Task: estimate the PBEsol+SOC result for NiO (nickel oxide) [R-3m, No. 166] (-1% [1-100] uniaxial strain).
Answer: magnetic moment per atom 0.0 μB/atom

Q: What does DFT (PBEsol) give for quaternary Heusler MnCoNiSn (+1% equibiaxial strain in (001))?
A: The magnetic moment per atom is 1.2 μB/atom.
When unstrained MnCoNiSn (F-43m) is measured, the saturation moment per atom is 1.2 μB (5 K, magnetisation isotherm to 50 kOe).

Task: estimate the mBEEF result for MnPbO3 [R-3, No. 148].
Answer: magnetic moment per atom 0.0 μB/atom

Q: What does rSCAN give for HfMnAu4 [P4/mmm, No. 123] (16 GPa)?
A: The magnetic moment per atom is 0.7 μB/atom.

Q: What does r²SCAN+rVV10 give for TiVCo2Bi2 [P-4m2] (remark: doubtful)?
A: The magnetic moment per atom is 0.2 μB/atom.

Task: estimate the DFT-LDA result for Co4PtNi [P6/mmm, No. 191] (9 GPa).
Answer: magnetic moment per atom 1.3 μB/atom

Q: What does PBEsol+SOC give for BaCoSO [P21/m]?
A: The magnetic moment per atom is 0.0 μB/atom.

Q: What does HSE06 hybrid DFT give for Fe2Pt [Cmmm]?
A: The magnetic moment per atom is 2.3 μB/atom.